Calculated properties

PdIrBaAs2 (I4/mmm) by r²SCAN => formation energy -0.8 eV per atom
MnLiF4 (P21/c) by HSE06+D3 => volume 11 Å³ per atom
NH2Se2Br2 (P-1) by r²SCAN+D4 => density 3.57 g/cm³
Be3ScO6B (R3) by r²SCAN => density 3.10 g/cm³, cohesive energy 6.46 eV/atom
LiF by DFT-LDA => volume 7 Å³ per atom [lab value: volume 8.17 Å³/atom (diffraction)]
V2Co3O8 (R-3m) by r²SCAN+U => density 4.71 g/cm³, energy above competing phases 19 meV/atom [lab value: V2Co3O8 (Cmce): density 4500 kg/m³]
RaBiO2I (Cmcm) by r²SCANh => net magnetic moment 0.0 μB per atom
MoNbZrB6 (R-3m) by GGA-PBE => formation energy -0.7 eV per atom